{"formula": "kutnahorite (CaMnC₂O₆)", "xc": "PBEsol+SOC", "largest local magnetic moment (spin contribution) [Bohr magnetons]": 4.490, "largest single-atom μ_orb (magnitude) [Bohr magnetons]": 0.000}
{"formula": "NiGaO₃", "sg": "R-3", "case": "(001) surface, slab thickness = 8.8 Å", "xc": "DFT-HSE06", "largest local magnetic moment (spin contribution) [Bohr magnetons]": 1.712}
{"formula": "K₂MnCl₄Br₂", "sg": "I4/mmm", "case": "(101) surface, slab thickness = 5.7 Å", "xc": "HISS", "largest local magnetic moment (spin contribution) [Bohr magnetons]": 3.482}
{"formula": "TiVO₄", "sg": "P2₁/m", "case": "(001) surface, slab thickness = 17.9 Å", "xc": "DFT-r2SCAN", "largest local magnetic moment (spin contribution) [Bohr magnetons]": 0.792}
{"formula": "Ga3NPAs", "sg": "P3m1", "case": "neutral Ga vacancy (site 4 of 6), 36-atom cell", "xc": "DFT (LDA)", "largest local magnetic moment (spin contribution) [Bohr magnetons]": 0.707}
{"formula": "GeCu₂O₄", "sg": "C2/c", "expt.": "GeCu2O4 (I41/amd): ordered moment 0.89 μB (for Cu, 2 K, neutron powder diffraction)", "xc": "SCAN+rVV10", "largest local magnetic moment (spin contribution) [Bohr magnetons]": 0.690}
{"formula": "RbErO2", "sg": "R-3m", "xc": "OFR2", "largest local magnetic moment (spin contribution) [Bohr magnetons]": 2.815}
{"formula": "Ni₂GeO₄", "sg": "Fd-3m", "expt.": "ordered moment 2.2 μB (spinel, for Ni, neutron diffraction)", "xc": "GAM", "largest local magnetic moment (spin contribution) [Bohr magnetons]": 1.530}
{"formula": "trirutile Cr₂TeO₆", "case": "(001) surface, slab thickness = 18.3 Å", "xc": "MGGAC", "largest local magnetic moment (spin contribution) [Bohr magnetons]": 2.874}
{"formula": "SrCuF4", "sg": "I4/mcm", "xc": "LDA+U", "largest local magnetic moment (spin contribution) [Bohr magnetons]": 0.790}
{"formula": "AgCrO3F", "sg": "C2/m", "case": "N substituting for O (1-fold site), 16.7% N", "xc": "DFT-PBEsol", "remark": "doubtful: differences from other cells or methods may come from unequal k-meshes, smearings or other settings", "largest local magnetic moment (spin contribution) [Bohr magnetons]": 0.166}
{"formula": "RhPd₃", "sg": "I4/mmm", "case": "(100) surface, slab thickness = 3.9 Å", "xc": "DFT (LDA)", "largest local magnetic moment (spin contribution) [Bohr magnetons]": 0.001}
{"formula": "YFeF6", "sg": "Fm-3m", "case": "(001) surface, 8.2 Å film", "xc": "DFT-PBEsol", "largest local magnetic moment (spin contribution) [Bohr magnetons]": 3.885}
{"formula": "Sr₂MnZnO₂S₂", "sg": "Cm", "xc": "r²SCAN+rVV10", "largest local magnetic moment (spin contribution) [Bohr magnetons]": 3.886}
{"formula": "MnPdO₄", "sg": "C2/m", "case": "freestanding sheet, 2-layer", "xc": "DFT-r2SCAN", "remark": "not the ground state", "largest local magnetic moment (spin contribution) [Bohr magnetons]": 2.711}
{"formula": "Ca₄NiO₆", "sg": "R-3c", "case": "Se_O, sublattice concentration 1/24", "xc": "DFT-PBEsol", "remark": "doubtful: this method may have relaxed the cell to another structure than the given one", "largest local magnetic moment (spin contribution) [Bohr magnetons]": 0.588}